{"compound": "YScN2", "space_group": "I41/amd", "method": "DFT-PBE", "remark": "doubtful", "min. optical phonon freq. at Γ (imag. as negative) [cm^-1]": -89.03}
{"compound": "chromium(II,III) fluoride (Cr2F5)", "space_group": "C2/c", "method": "DFT-PBEsol", "maximum atom-resolved spin moment [Bohr magnetons]": 2.862, "experiment": "ordered moment 3.59 μB (for Cr, the larger of two sites', assigned to Cr²⁺, at 2 K, by neutron diffraction, on a powder)"}
{"compound": "BiSbTe3", "system": "sheet, +0.5% biaxial strain in its plane", "method": "MACE-MPA-0+D3(BJ) (machine-learned potential)", "strain energy [meV/atom]": 0.337, "average in-plane stress (tensile positive) [N/m]": 0.336}
{"compound": "ScIn3O6", "space_group": "P-3m1", "method": "HSEsol", "computed E_gap [eV]": 2.3}
{"compound": "yttrium orthoaluminate perovskite", "method": "SCAN", "remark": "doubtful: it includes the strain energy of another functional's geometry", "E_f [eV/atom]": -3.8, "experiment": "formation enthalpy -1813.4 kJ/mol (perovskite, 298 K)"}
{"compound": "BaPtSi3", "space_group": "I4mm", "method": "DFT-PBEsol", "remark": "without LO-TO splitting", "ω_max(Γ) [cm^-1]": 352}
{"compound": "cubic SrRuO3", "space_group": "Pm-3m", "method": "DFT-PBE", "net magnetic moment μ [μB per atom]": 0.3, "experiment": "SrRuO3 (orthorhombic perovskite, Pnma): saturation moment per atom 0.28 μB"}
{"compound": "GeSi5", "space_group": "P3m1", "system": "at 1 GPa", "method": "DFT-PBE", "lattice parameter a [Å]": 3.883, "lattice parameter c [Å]": 18.99, "D_calc [g cm⁻³]": 2.853, "nearest-neighbor distance averaged over all atoms [Å]": 2.364, "minimum distance from Ge to its nearest neighbors [Å]": 2.390, "distance from germanium to the furthest atom in its first coordination sphere [Å]": 2.413}
{"compound": "rock-salt scandium mononitride", "space_group": "Fm-3m", "method": "DFT-r2SCAN", "computed E_gap [eV]": 0.4, "experiment": "band gap 0.9 eV"}
{"compound": "Pb2HfSnO6", "space_group": "I4mm", "system": "on the lattice of Pb2HfTiO6", "method": "DFT-r2SCAN", "electron effective mass m* [m₀]": 0.32}
{"compound": "monoclinic sodium hexafluoroscandate", "system": "+2% biaxial strain in the (001) plane", "method": "DFT-PBEsol", "distance from scandium to the furthest atom in its first coordination sphere [Å]": 2.031, "relative change in the (001) interplanar spacing [%]": -1.424}
{"compound": "Pb2ZrSnO6", "space_group": "Pmm2", "system": "+3.6% biaxial strain in the (010) plane, other dimensions held", "method": "PET-OMAD-S (machine-learned potential)", "strain energy [meV/atom]": 29.14, "average in-plane normal stress (+ tensile, − compressive) [GPa]": 8.174}